rutile GeO2 in P42/mnm, -2% biaxial strain in the (001) plane; GGA-PBE; volume: 9.5 Å3/atom; vs expt.: unstrained GeO2 (P42/mnm): volume = 9.22 Å³/atom (diffraction)
nickel disilicide in Fm-3m, uniaxial strain ε = -2.4% along [001]; GGA-PBEsol; volume: 13.1 Å3/atom; vs expt.: unstrained NiSi2 (Fm-3m): volume = 13.17 Å³/atom (diffraction)